DFT results

With GGA-PBEsol, we obtain for AgScOS (space group P3m1, #156) a density of 4.781 g/cm³, a mean distance to the nearest neighbour of 2.208 Å, a lattice constant a of 3.628 Å, a lattice constant c of 6.121 Å and a mean distance from the Sc site to its 4 nearest neighbours of 2.164 Å.
As measured, Ag3Sn (Cu3Ti type (oP8), Pmmn) has a density of 9.93 g/cm³. With GGA-PBEsol, we obtain for Ag3Sn (space group I4/mmm, #139) a density of 10.09 g/cm³, a mean distance to the nearest neighbour of 2.937 Å, a lattice constant a of 4.224 Å, a lattice constant c of 8.163 Å and a mean distance from the Ag site to its 12 nearest neighbours of 2.953 Å.
With LDA, we obtain for TaNbCr2Al2C2 (space group P3m1, #156) a density of 7.661 g/cm³, a mean distance to the nearest neighbour of 2.171 Å, a lattice constant a of 2.957 Å, a lattice constant c of 13.05 Å and a mean distance from the Ta site to its 3 nearest neighbours of 2.152 Å.
Calculations on KNaCr2F8 (space group Immm, #71) with GGA-PBEsol yield a density of 3.057 g/cm³, a mean distance to the nearest neighbour of 1.979 Å, a lattice constant a of 6.164 Å, a lattice constant b of 7.303 Å, a lattice constant c of 7.677 Å and a mean distance from the K site to its 4 nearest neighbours of 2.431 Å.
Calculations on PbGe3 (space group Cmcm, #63) with GGA-PBE yield a density of 6.205 g/cm³, a mean distance to the nearest neighbour of 2.559 Å, a lattice constant a of 8.615 Å, a lattice constant b of 12.30 Å, a lattice constant c of 4.294 Å and a mean distance from the Pb site to its 4 nearest neighbours of 2.761 Å.
With r²SCAN, we obtain for AlBP2 (space group P3m1, #156) a density of 2.599 g/cm³, a mean distance to the nearest neighbour of 2.100 Å, a lattice constant a of 3.508 Å and a lattice constant c of 17.93 Å.
Experimentally, LuTaO4 (P2/c) has a = 5.237, b = 5.424, c = 5.058 Å (M'-type fergusonite, P2/a, ceramic, P2/a setting, powder XRD, on the paper's own axes). Experimentally, LuTaO4 (phase not stated) has a density of 9.75 g/cm³. With GGA-PBE, we obtain for LuTaO4 (lutetium tantalate) (space group P2/c, #13) a density of 9.350 g/cm³, a mean distance to the nearest neighbour of 1.973 Å, a lattice constant a of 4.982 Å, a lattice constant b of 5.740 Å, a lattice constant c of 5.224 Å and a β of the conventional cell of 93.16 °.
Calculations on InAuSb2 (space group P3m1) with GGA-PBEsol yield a density of 7.425 g/cm³, a mean distance to the nearest neighbour of 2.693 Å, a lattice constant a of 4.295 Å, a lattice constant c of 7.774 Å and a mean distance from the Au site to its 4 nearest neighbours of 2.667 Å.